When Ba$_{2}$HOI in C2/m, #12 is calculated with r2SCAN+rVV10, the enthalpy of formation is -2.02 eV atom⁻¹.
When FrUI$_{6}$ in C2, #5 is calculated with r2SCAN+U, the enthalpy of formation is -1.10 eV atom⁻¹.
When Zr8Ta in I4/mmm is calculated with r2SCAN meta-GGA, the enthalpy of formation is 0.12 eV atom⁻¹.
In the lab, CaCl2·2H2O (Pbcn) shows a formation enthalpy of -1403 kJ/mol for CaH4Cl2O2. We ran r2SCAN+rVV10 on CaCl$_{2}$·2H$_{2}$O in Pbcn, #60 and found that its enthalpy of formation is -1.67 eV atom⁻¹.